DFT results

Al2 B3 (space group R-3m) by r2SCAN → magnetic moment 0.00 μB per atom
VSe (space group P63/mmc) by Boltzmann equation in r²SCAN (remark: without scattering by spins) → lattice thermal conductivity anisotropy ratio κ_max/κ_min at 300 K (BTE, r2SCAN) 1.56, lowest directional κL at 300 K (r2SCAN, phonon BTE) 15.30 W m-1 K-1, average κL at 300 K (BTE, r2SCAN) 18.17 W m-1 K-1, r2SCAN orientationally averaged lattice thermal conductivity κ_lat for 20 nm grains at 300 K 7.8 W m-1 K-1
Mg1 O12 Sc6 Si1 (space group R-3) by r2SCAN → E_form -3.62 eV per atom
ZrSn3O8 (space group Pmmm) by r2SCAN → theoretical smallest valence-to-conduction band separation at the same k-point 2.30 eV
K4HgGa12Sb4P6 (space group I-43m) by r2SCAN → magnetic moment 0.00 μB per atom
CdZnSeS (space group R3m) by r2SCAN → E_form -0.79 eV per atom
Cr7 La1 O12 (space group Im-3) by r2SCAN (remark: the magnetic order is undecided) → site magnetic moment (max.) 2.52 μ_B, magnetization 0.87 T, FM stabilisation energy against the most favourable competing order -2 meV per magnetic atom
ScBO3 (space group Cmcm) by r2SCAN → theoretical smallest valence-to-conduction band separation at the same k-point 4.34 eV
HgCdTe2 (space group Cmmm), start: HSE06 by G₀W₀@HSE06 with spin-orbit coupling → energy margin of the topological classification (G0W0) 0.76 eV, E_inv (G0W0, negative for inverted bands) 0.76 eV
B3 Ca5 F1 O9 (space group Cm) by r2SCAN → K0 96 GPa
N1 V1 (space group P63/mmc), spin-orbit: if heavy by phonons alone in r²SCAN, at 300 K → ρph(300 K) 19.71 μΩ·cm, r2SCAN electron mean free path at 300 K, including any spin-orbit correction 11.0 nm; vs measured: N1 V1 (NaCl type, Fm-3m): resistivity = 85.9 μΩ cm (298 K)
Bi2 O3 (space group Iba2) by r²SCAN+rVV10 → V/N 17.0 Å^3/atom; vs measured: Bi2 O3 (P-421c): volume = 16.91 Å³/atom (diffraction)
orthorhombic SiAs2 (space group Pbam), temperature: 300, bands: hse06, carriers: holes, doping: 19 by phonons at Γ and the response to a field (r²SCAN) → static dielectric constant εs (AMSET input) 9.4, polar phonon effective energy ħω_eff 38 meV
Ag1 Al2 Li1 Te4 (space group I-4) by r²SCAN+rVV10 → density ρ 4.72 g cm⁻³, formation energy with respect to competing phases -1 meV atom⁻¹, E_coh 3.40 eV per atom
Ba2Si5O12 (space group P213) by r²SCAN0 → high-frequency dielectric constant 2.96, lowest zone-centre optical mode frequency 58 1/cm, highest phonon frequency at Γ with the non-analytical term correction 1169 1/cm
F3 N1 (space group P63mc) by HSE06+D3 → theoretical smallest valence-to-conduction band separation at the same k-point 9.29 eV, density ρ 1.75 g cm⁻³, formation energy with respect to competing phases -476 meV atom⁻¹
Ag1 Cu1 Ge1 Mg1 Te4 (space group I-4), (211) slab by r²SCAN+rVV10 → specific surface energy 0.49 J/m^2
Au1 O2 Y1 (space group P2/c) by r2SCAN → theoretical smallest valence-to-conduction band separation at the same k-point 1.46 eV
Ba2 O5 Os1 (space group Pnma), no spin by r2SCAN → theoretical energy gap 0.00 eV
C14H24 (space group C2/m), (001) surface by r²SCAN+rVV10 → specific surface energy 0.05 J/m^2
Ge1 Te2 (space group I-42d), temperature: 300 by Boltzmann equation in the hybrid HSE06 → average κL at 300 K (HSE06, BTE) 1.35 W m-1 K-1, lattice thermal conductivity along the least conductive direction at 300 K (BTE, HSE06) 1.21 W m-1 K-1, κph anisotropy ratio (max/min, 300 K, HSE06-BTE) 1.36, mode-averaged relative phonon linewidth ⟨Γ/ω⟩ (HSE06 + BTE, 300 K) 1.51 %, HSE06 BTE fraction of phonon thermal conductivity arising from intermode tunneling at 300 K 3.40 %
Ir1 O9 Ta3 (space group P63) by r²SCANh → V/N 11.5 Å^3/atom
Bi1 Se1 Te1 Tl1 (space group R3m), temperature: 300 by Boltzmann equation in PET-MAD, on a structure that the potential relaxed and DFT didn't → Tr(κL)/3 at 300 K (BTE, ML interatomic potential) 0.91 W m-1 K-1, highest principal lattice thermal conductivity at 300 K from the Peierls–Boltzmann equation with a machine-learned force field 1.00 W m-1 K-1, smallest eigenvalue of κ_lat (ML potential, phonon BTE, T = 300 K) 0.72 W m-1 K-1, ratio of κL along the most conductive direction to that along the least conductive at 300 K (Boltzmann transport, ML interatomic potential) 1.39, direction-averaged LTC in the isotopically pure limit at 300 K (MLP-based phonon BTE) 0.91 W m-1 K-1, average fractional linewidth Γ/ω at T = 300 K from the phonon BTE with an ML potential 6.76 %
Al4 K2 Sn1 Te8 (space group P4) by HSE06 → theoretical smallest valence-to-conduction band separation at the same k-point 2.20 eV, theoretical Eg (with SOC) 1.92 eV